{"formula": "niobium metal", "case": "at 12 GPa", "xc": "PBE", "electronic DOS in a window of about ±0.2 eV centered on the Fermi energy [states/eV per atom]": 1.475, "⟨vF⟩ [10⁵ m/s]": 5.758, "direction-averaged Drude plasma frequency [eV]": 9.550, "ρ0λ averaged over transport directions [10⁻¹⁶ Ω m²]": 3.796, "experimental value": "Nb (Im-3m) at ambient pressure: plasma energy = 7.91 eV (from infrared Drude fit, optical), product of resistivity and mean free path = 3.7 10⁻¹⁶ Ω m² (the empirical constant of Goodman and Kuhn)"}
{"formula": "platinum", "xc": "PBEsol", "electronic DOS in a window of about ±0.2 eV centered on the Fermi energy [states/eV per atom]": 1.764, "⟨vF⟩ [10⁵ m/s]": 4.378, "direction-averaged Drude plasma frequency [eV]": 8.922, "ρ0λ averaged over transport directions [10⁻¹⁶ Ω m²]": 3.416, "experimental value": "plasma energy = 5.15 eV (Drude fit by eye to infrared optical constants)"}
{"formula": "HfNb2C", "sg": "P6_3/mmc, No. 194", "xc": "LDA", "electronic DOS in a window of about ±0.2 eV centered on the Fermi energy [states/eV per atom]": 0.952}
{"formula": "LaCu2", "sg": "P6/mmm", "case": "at 7.5 GPa", "xc": "LDA", "electronic DOS in a window of about ±0.2 eV centered on the Fermi energy [states/eV per atom]": 0.611, "⟨vF⟩ [10⁵ m/s]": 5.275}
{"formula": "AuIn2", "sg": "Fm-3m", "xc": "PBEsol", "electronic DOS in a window of about ±0.2 eV centered on the Fermi energy [states/eV per atom]": 0.342, "⟨vF⟩ [10⁵ m/s]": 11.59, "direction-averaged Drude plasma frequency [eV]": 7.340, "ρ0λ averaged over transport directions [10⁻¹⁶ Ω m²]": 11.30}
{"formula": "tantalum phosphide", "sg": "P-6m2, No. 187", "xc": "vdW-DF-C09", "electronic DOS in a window of about ±0.2 eV centered on the Fermi energy [states/eV per atom]": 0.149}
{"formula": "Be", "sg": "P63/mmc", "xc": "PBE", "electronic DOS in a window of about ±0.2 eV centered on the Fermi energy [states/eV per atom]": 0.067}
{"formula": "NiS", "sg": "P63/mmc", "case": "on the lattice of NiSe", "xc": "LDA", "electronic DOS in a window of about ±0.2 eV centered on the Fermi energy [states/eV per atom]": 0.823, "⟨vF⟩ [10⁵ m/s]": 3.302, "maximum spin magnetic moment on a single atom [μB]": 0.000, "experimental value": "unstrained NiS (P63/mmc): ordered moment = 1.45 μB (powder, for Ni, 4.2 K, neutron diffraction)"}
{"formula": "hcp magnesium metal", "case": "-1.5% biaxial strain in the (0001) plane", "xc": "r2SCAN", "electronic DOS in a window of about ±0.2 eV centered on the Fermi energy [states/eV per atom]": 0.381, "⟨vF⟩ [10⁵ m/s]": 9.363, "direction-averaged Drude plasma frequency [eV]": 7.350, "ωp (basal plane) [eV]": 6.970, "intraband plasma energy for polarisation parallel to the c axis [eV]": 8.056, "ρ0λ averaged over transport directions [10⁻¹⁶ Ω m²]": 10.64}
{"formula": "rocksalt yttrium antimonide", "sg": "Fm-3m, No. 225", "xc": "PBE", "electronic DOS in a window of about ±0.2 eV centered on the Fermi energy [states/eV per atom]": 0.143}
{"formula": "Ta2RuCu", "sg": "P4mm, No. 99", "xc": "r2SCAN", "electronic DOS in a window of about ±0.2 eV centered on the Fermi energy [states/eV per atom]": 0.422, "⟨vF⟩ [10⁵ m/s]": 4.232, "direction-averaged Drude plasma frequency [eV]": 3.808, "ωp (basal plane) [eV]": 4.110, "intraband plasma energy for polarisation parallel to the c axis [eV]": 3.118, "ρ0λ averaged over transport directions [10⁻¹⁶ Ω m²]": 16.22}
{"formula": "HfTiC", "sg": "R3m, No. 160", "xc": "PBE", "electronic DOS in a window of about ±0.2 eV centered on the Fermi energy [states/eV per atom]": 0.611, "⟨vF⟩ [10⁵ m/s]": 3.140}
{"formula": "Ag3Sn", "sg": "Pm-3m, No. 221", "xc": "PBE", "electronic DOS in a window of about ±0.2 eV centered on the Fermi energy [states/eV per atom]": 0.292}
{"formula": "HfZr2C3", "sg": "I4/mmm, No. 139", "case": "on the lattice of HfTa2C3", "xc": "LDA", "electronic DOS in a window of about ±0.2 eV centered on the Fermi energy [states/eV per atom]": 0.126}
{"formula": "D022 titanium trialuminide", "sg": "I4/mmm, No. 139", "case": "-2% uniaxial strain along [110]", "xc": "PW91", "electronic DOS in a window of about ±0.2 eV centered on the Fermi energy [states/eV per atom]": 0.413, "⟨vF⟩ [10⁵ m/s]": 4.786}
{"formula": "ZrTe", "sg": "P-6m2", "xc": "LDA", "remark": "doubtful", "electronic DOS in a window of about ±0.2 eV centered on the Fermi energy [states/eV per atom]": 0.149}
{"formula": "PdBe", "sg": "Pm-3m, No. 221", "case": "on the lattice of PdCu", "xc": "SCAN", "electronic DOS in a window of about ±0.2 eV centered on the Fermi energy [states/eV per atom]": 0.458, "⟨vF⟩ [10⁵ m/s]": 6.182}
{"formula": "TiNb2Ru3", "sg": "P4/mmm", "xc": "r2SCAN", "electronic DOS in a window of about ±0.2 eV centered on the Fermi energy [states/eV per atom]": 0.917, "direction-averaged Drude plasma frequency [eV]": 5.283, "ωp (basal plane) [eV]": 5.431, "intraband plasma energy for polarisation parallel to the c axis [eV]": 4.976, "ρ0λ averaged over transport directions [10⁻¹⁶ Ω m²]": 7.754, "product of resistivity and electron mean free path in the ab plane [10⁻¹⁶ Ω m²]": 8.205}
{"formula": "Ti2Mo", "sg": "P-3m1, No. 164", "case": "on the lattice of W2Mo", "xc": "PBE", "electronic DOS in a window of about ±0.2 eV centered on the Fermi energy [states/eV per atom]": 1.383, "⟨vF⟩ [10⁵ m/s]": 2.693}
{"formula": "Ti2RuC", "sg": "P63/mmc", "xc": "PBE", "electronic DOS in a window of about ±0.2 eV centered on the Fermi energy [states/eV per atom]": 0.692}
{"formula": "TiWIrCu", "sg": "P4mm, No. 99", "xc": "r2SCAN", "electronic DOS in a window of about ±0.2 eV centered on the Fermi energy [states/eV per atom]": 0.673, "⟨vF⟩ [10⁵ m/s]": 2.698, "direction-averaged Drude plasma frequency [eV]": 3.569, "ωp (basal plane) [eV]": 3.902, "intraband plasma energy for polarisation parallel to the c axis [eV]": 2.786, "ρ0λ averaged over transport directions [10⁻¹⁶ Ω m²]": 13.15}
{"formula": "Ti2InGe", "sg": "P63/mmc", "xc": "LDA (VWN)", "electronic DOS in a window of about ±0.2 eV centered on the Fermi energy [states/eV per atom]": 0.640}
{"formula": "palladium", "xc": "PBEsol", "electronic DOS in a window of about ±0.2 eV centered on the Fermi energy [states/eV per atom]": 2.120, "⟨vF⟩ [10⁵ m/s]": 2.958, "direction-averaged Drude plasma frequency [eV]": 7.484, "ρ0λ averaged over transport directions [10⁻¹⁶ Ω m²]": 4.056, "experimental value": "plasma energy = 5.46 eV (Drude fit by eye to infrared optical constants)"}
{"formula": "gold", "xc": "PBEsol", "electronic DOS in a window of about ±0.2 eV centered on the Fermi energy [states/eV per atom]": 0.285, "⟨vF⟩ [10⁵ m/s]": 13.34, "polycrystalline shear modulus in the Voigt-Reuss-Hill approximation [GPa]": 23.66, "E_Hill [GPa]": 67.92, "C11 [GPa]": 192.6, "C12 [GPa]": 166.1, "experimental value": "shear modulus = 27 GPa (fcc), Young's modulus = 78 GPa (fcc), C11 = 201.6 GPa (single crystal, 0 K), C12 = 162.98 GPa (single crystal, 296.5 K)"}
{"formula": "CuAl2", "sg": "P-3m1", "xc": "PBEsol", "electronic DOS in a window of about ±0.2 eV centered on the Fermi energy [states/eV per atom]": 0.226, "polycrystalline shear modulus in the Voigt-Reuss-Hill approximation [GPa]": 57.13, "E_Hill [GPa]": 144.8, "C11 [GPa]": 151.1, "C12 [GPa]": 56.17, "C13 [GPa]": 86.62, "experimental value": "CuAl2 (I4/mcm): shear modulus = 41.4 GPa (4.2 K, ultrasonic pulse-echo); CuAl2 (theta phase, I4/mcm): Young's modulus = 109.9 GPa (4.2 K, pulse-echo-overlap ultrasound)"}
{"formula": "D022 niobium trialuminide", "xc": "PBE+rVV10L", "electronic DOS in a window of about ±0.2 eV centered on the Fermi energy [states/eV per atom]": 0.136, "ρ0λ averaged over transport directions [10⁻¹⁶ Ω m²]": 73.00, "product of resistivity and electron mean free path in the ab plane [10⁻¹⁶ Ω m²]": 80.94}
{"formula": "hcp yttrium", "case": "at 1 GPa", "xc": "PBEsol", "electronic DOS in a window of about ±0.2 eV centered on the Fermi energy [states/eV per atom]": 1.925, "⟨vF⟩ [10⁵ m/s]": 2.598, "polycrystalline shear modulus in the Voigt-Reuss-Hill approximation [GPa]": 26.80, "E_Hill [GPa]": 67.04, "C11 [GPa]": 78.61, "C12 [GPa]": 25.16, "experimental value": "Y (P63/mmc) at ambient pressure: shear modulus = 25.6 GPa (298 K); Y (hcp, P63/mmc) at ambient pressure: C11 = 77.9 GPa (single crystal, 300 K); Y (hexagonal, P63/mmc) at ambient pressure: Young's modulus = 63.5 GPa, C12 = 28.5 GPa (single crystal, 298 K, adiabatic)"}
{"formula": "fluorite-type PtGa2", "sg": "Fm-3m", "case": "+1% biaxial strain in the (110) plane", "xc": "PBE", "electronic DOS in a window of about ±0.2 eV centered on the Fermi energy [states/eV per atom]": 0.439, "⟨vF⟩ [10⁵ m/s]": 9.355, "mean biaxial stress (tension positive) [GPa]": 1.557}
{"formula": "rocksalt scandium monoselenide", "xc": "vdW-DF-C09", "electronic DOS in a window of about ±0.2 eV centered on the Fermi energy [states/eV per atom]": 0.597, "⟨vF⟩ [10⁵ m/s]": 6.619}
{"formula": "hexagonal vanadium diboride", "case": "-0.75% uniaxial strain along [11-20]", "xc": "AM05", "electronic DOS in a window of about ±0.2 eV centered on the Fermi energy [states/eV per atom]": 0.389, "⟨vF⟩ [10⁵ m/s]": 5.041, "direction-averaged Drude plasma frequency [eV]": 6.192, "ρ0λ averaged over transport directions [10⁻¹⁶ Ω m²]": 7.011, "ΔE vs. the undeformed cell [meV atom⁻¹]": 0.906, "stress along the uniaxial loading direction (positive for tension) [GPa]": -5.026}
{"formula": "L10 titanium aluminide", "case": "+3% biaxial strain in the (001) plane", "xc": "r2SCAN", "electronic DOS in a window of about ±0.2 eV centered on the Fermi energy [states/eV per atom]": 0.858, "⟨vF⟩ [10⁵ m/s]": 3.923, "direction-averaged Drude plasma frequency [eV]": 4.875, "ωp (basal plane) [eV]": 5.082, "intraband plasma energy for polarisation parallel to the c axis [eV]": 4.432, "ρ0λ averaged over transport directions [10⁻¹⁶ Ω m²]": 9.052}
{"formula": "molybdenum", "case": "+2% uniaxial strain along [111]", "xc": "PBEsol", "electronic DOS in a window of about ±0.2 eV centered on the Fermi energy [states/eV per atom]": 0.617, "⟨vF⟩ [10⁵ m/s]": 8.084, "direction-averaged Drude plasma frequency [eV]": 8.751, "ωp (basal plane) [eV]": 8.736, "intraband plasma energy for polarisation parallel to the c axis [eV]": 8.782, "ρ0λ averaged over transport directions [10⁻¹⁶ Ω m²]": 5.933, "experimental value": "Mo (Im-3m): product of resistivity and mean free path = 6.2 10⁻¹⁶ Ω m² (film, 295 K, by Fuchs' model, Fuchs-Sondheimer fit of resistivity against thickness); unstrained Mo (Im-3m): plasma energy = 7.46 eV (Drude fit by eye to infrared optical constants), plasma energy = 7.2 eV (295 K, Drude fit), plasma energy = 5.78 eV (from infrared Drude fit, optical)"}